Computed values

- FrLaO2 (space group P63/mmc, no. 194): SCAN+rVV10 cell volume per atom 21.4 Å³/atom
- CaAu4Ag2 (space group I4/mmm): SG4 cell volume per atom 18.9 Å³/atom
- Fr2KScBr2Cl4 (space group I4/mmm, no. 139): PBEsol cell volume per atom 33.8 Å³/atom
- PbNb2O6 (space group C2/m, no. 12), -1.5% biaxial strain in the (001) plane: r2SCAN cell volume per atom 14.6 Å³/atom; vs measured: unstrained PbNb2O6 (R3m): volume 13.62 Å³/atom (diffraction)
- Sr2Nb2O7 (space group C2/m, no. 12): r²SCAN-L cell volume per atom 17.9 Å³/atom; vs measured: Sr2Nb2O7 (Cmc21): volume 13.58 Å³/atom (diffraction)
- MoS3 (space group Pbcn, no. 60): HSE06 (remark: doubtful: it relaxed to a cell whose proportions differ from the given one's by over 8%) cell volume per atom 26.7 Å³/atom
- Ti6CoSe2 (space group P-62m, no. 189): mBEEF cell volume per atom 15.2 Å³/atom
- CaZrN2 (space group R-3m, no. 166), at 4.5 GPa: r2SCAN cell volume per atom 13.0 Å³/atom
- SrCaIr4Ge4 (space group Cmmm, no. 65), +0.5% biaxial strain in the (001) plane: PET-OMat-S (machine-learned potential) cell volume per atom 19.0 Å³/atom
- Ti2BN (space group Cmcm): PBEsol cell volume per atom 9.9 Å³/atom
- HfSnTe4 (space group P-1, no. 2): rVV10 (remark: doubtful: it relaxed to a cell whose proportions differ from the given one's by over 8%) cell volume per atom 33.5 Å³/atom
- AlB3N4 (space group P-4m2, no. 115), at 12 GPa: PET-OMAD-S (machine-learned potential) cell volume per atom 6.6 Å³/atom
- Mn2Fe2Ni (space group I4mm), -0.5% uniaxial strain along [001]: MEAM (force field) cell volume per atom 11.9 Å³/atom
- ZrHfGe2Sb2 (space group P4mm, no. 99): PBEsol cell volume per atom 20.4 Å³/atom
- Ti2MoPt (space group Fm-3m, no. 225): SevenNet-l3i5 (machine-learned potential) cell volume per atom 15.6 Å³/atom
- In3Al4P6As (space group R3m, no. 160): PET-OMat-S (machine-learned potential) cell volume per atom 23.5 Å³/atom